Calculated properties

formula & space group & measured & functional & cell volume per atom [Å^3/atom] \\
\hline
HfGa2 & Cmmm & HfGa2 (I41/amd): volume 17.36 Å³/atom (diffraction) & MACE-MPA-0 (machine-learned potential) & 18 \\
AlMg2NaSe3S & No. 8 & - & MACE-MPA-0 (machine-learned potential) & 26 \\
AlIn4PSb4 & No. 119 & - & PBEsol & 32 \\
HgCd3Sn4Se8 & No. 160 & - & r²SCAN+D3(BJ) & 30 \\
Nb2PtS4Se2 & No. 12 & - & LDA & 19 \\
V3TaSe10 & No. 6 & - & HSE06+D3 & 30 \\
Ca3PClI2 & No. 123 & - & r²SCAN-L & 31 \\
LiO & No. 187 & LiO (P63/mmc): volume 8.47 Å³/atom (diffraction) & optB88-vdW & 8 \\
Ca4Sr2SeTe5 & No. 12 & - & PET-MAD-S 1.6+D3(BJ) (machine-learned potential) & 32 \\
Li2CuAs & Cmcm & - & PBEsol & 16 \\
scheelite NbLuO4 & - & - & r2SCAN & 12 \\
GaCr6Ge & No. 200 & - & SevenNet-0 (machine-learned potential) & 12 \\
ZnNi2La2 & No. 12 & - & MACE-MPA-0 (machine-learned potential) & 21 \\
Cu2MgSe2 & No. 166 & - & HSE06 & 18 \\
InSnTe & R-3m & - & rev-vdW-DF2 & 37 \\
Bi6Sn3SbAs2 & No. 12 & - & r2SCAN & 30 \\